Crystal  Space group  System  observed  Theory  Remark  Result
cubic Rb2SiF6  Fm-3m  -0.5% uniaxial strain along [001]  unstrained Rb2SiF6 (Fm-3m): highest zone-centre phonon 732 cm⁻¹ (powder, infrared absorption in Nujol mull)  GGA-PBE  without LO-TO splitting  maximum zone-center phonon frequency (no LO-TO splitting) 687 cm-1
ordered W<sub>0.5</sub>Mo<sub>0.5</sub>O<sub>3</sub>  No. 11  -  -  GGA-PBE  -  shortest O–X distance (X in the first shell) 1.725 Å; distance from oxygen to the furthest atom in its first coordination sphere 1.913 Å
VTiS<sub>3</sub>Se  No. 156  -  -  PBE+D3(BJ)  -  magnetic moment per atom 0.13 μ_B/atom
TaGaCl<sub>8</sub>  No. 3  -  -  PET-OMat-S+D3(BJ) (machine-learned potential)  -  minimum optical phonon frequency ω<sub>min</sub> at the Γ point (imaginary modes negative) 48.71 cm-1